First-principles data

orthorhombic Co3 Cu1 (Cmmm) / EAM (force field) / bulk modulus B_0: 167 GPa
rock-salt ScN (Fm-3m) / DFT-PBE / bulk modulus B_0: 199 GPa [lab value: bulk modulus 221 GPa (powder, synchrotron XRD in a diamond anvil cell to 53.9 GPa)]
cubic ZrC / revPBE / bulk modulus B_0: 216 GPa [lab value: bulk modulus 220 GPa (single crystal, 298 K)]
Ga4SbAs2P (P-42m) / PBE+D3 / bulk modulus B_0: 61 GPa
monoclinic Ge1 Pd1 Pt3 Si3 (Pm) / PET-MAD-S 1.6 (machine-learned potential) / bulk modulus B_0: 157 GPa
monoclinic C1 N4 Ti5 (C2/m) / GFN1-xTB (tight binding) / bulk modulus B_0: 240 GPa
geikielite (MgTiO3) (R-3) / SevenNet-0 (machine-learned potential) / bulk modulus B_0: 159 GPa [lab value: bulk modulus 161 GPa (single crystal, high-pressure single-crystal X-ray diffraction)]
orthorhombic ordered Si0.5Ge0.5 (Pmma) / DFT-PBEsol / bulk modulus B_0: 82 GPa